DFT results

Within r2SCAN+rVV10, Ba₂B₆O₉(OH)₄ [P2₁] is found to have an average volume per atom of 9.8 A^3/atom. Experimentally, it has a volume of 9.86 Å³/atom (296 K, diffraction).
Ca2Mg5Si8O22(OH)2 [C2/m] was studied in r²SCAN, where its average volume per atom equals 11.1 A^3/atom. Experiment gives it a volume of 11.04 Å³/atom (diffraction).
Within r²SCAN, Nb3Se5Cl7 [P21/m] is found to have an average volume per atom of 27.0 A^3/atom. As measured, Nb3Se5Cl7 (P21/m) has a volume of 24.81 Å³/atom (diffraction).
Within HSEsol, α-YAl₃ is found to have an average volume per atom of 19.2 A^3/atom.
B19 TiPd was studied in r2SCANh, where its average volume per atom equals 15.5 A^3/atom. Experimentally, TiPd (Pm-3m) has a volume of 16.08 Å³/atom (diffraction).
cubic CoSe₂ [Pa3̄] was studied in HSE06, where its average volume per atom equals 17.7 A^3/atom. In the lab, it shows a volume of 16.76 Å³/atom (diffraction).
Within OFR2, B2 TiOs [Pm-3m] is found to have an average volume per atom of 14.4 A^3/atom. Measurements on it find a volume of 14.47 Å³/atom (diffraction).
Within r²SCAN, vacancy-ordered double perovskite Cs₂SnBr₆ [Fm3̄m] is found to have an average volume per atom of 36.8 A^3/atom.
RbPb2Cl5 [P21/c] was studied in LDA, where its average volume per atom equals 25.9 A^3/atom.
SrB₄O₇ [Pmn2₁] was studied in r2SCAN+D3, where its average volume per atom equals 8.3 A^3/atom. In the lab, it shows a volume of 8.37 Å³/atom (diffraction).
Within r2SCAN+U, at 300 K with vibrations, monoclinic CePO₄ is found to have an average volume per atom of 12.8 A^3/atom. When it is measured, the volume is 12.45 Å³/atom (diffraction).
A15 Mo₃Al [Pm3̄n] was studied in BLYP, where its average volume per atom equals 15.9 A^3/atom.